Calculated properties

- NdHI2 (#160): mTASK (remark: not the ground state) highest spin magnetic moment among all atomic sites 2.923 μ_B
- CrIr5 (#65), spins up-up-down: PBEsol (remark: doubtful) highest spin magnetic moment among all atomic sites 0.027 μ_B
- C10H24N2NiO6 (#5), at 1 GPa: HISS highest spin magnetic moment among all atomic sites 1.762 μ_B
- MnCl2 (#125): LMBJ highest spin magnetic moment among all atomic sites 4.535 μ_B
- SrVF6 (#12), on the lattice of SrMoF6: BLYP highest spin magnetic moment among all atomic sites 0.931 μ_B
- FeCuAl (P4/nmm), spins up-up-down-down: r2SCAN highest spin magnetic moment among all atomic sites 2.367 μ_B
- MoPO5 (#15), at 4 GPa: r2SCAN highest spin magnetic moment among all atomic sites 0.944 μ_B
- MnI3 (#193), spins parallel: HSE06 highest spin magnetic moment among all atomic sites 4.245 μ_B
- IrTl2AsO8 (#65): HSE06 highest spin magnetic moment among all atomic sites 1.175 μ_B
- Cs2FeBrF6 (#139): r2SCAN highest spin magnetic moment among all atomic sites 4.218 μ_B
- CuAlF6 (P-3), -1.6% biaxial strain in the (0001) plane: HSE06 (remark: doubtful) highest spin magnetic moment among all atomic sites 1.233 μ_B
- MgZnV2O6 (#38), spins up-up-down: PBEsol highest spin magnetic moment among all atomic sites 1.000 μ_B, energy relative to the ferromagnetically initialized solution -0.533 meV per V atom
- Ca3NiMnO6 (#167): PBEsol (remark: not the ground state) highest spin magnetic moment among all atomic sites 2.574 μ_B [experimental value: ordered moment 2.2 μB (for Mn, neutron powder diffraction)]
- Ni2AgCu5 (#12), +2% biaxial strain in the (010) plane: PBEsol highest spin magnetic moment among all atomic sites 0.000 μ_B, ⟨σ∥⟩ (tension positive) 5.523 GPa
- BaMnSb2 (#129): HSE06 highest spin magnetic moment among all atomic sites 4.488 μ_B [experimental value: BaMnSb2 (I4/mmm): ordered moment 3.95 μB (for Mn, at 4 K, by neutron diffraction, on a single crystal)]
- MnCo2InN (#123), +0.8% uniaxial strain along [001]: HSE06 highest spin magnetic moment among all atomic sites 3.666 μ_B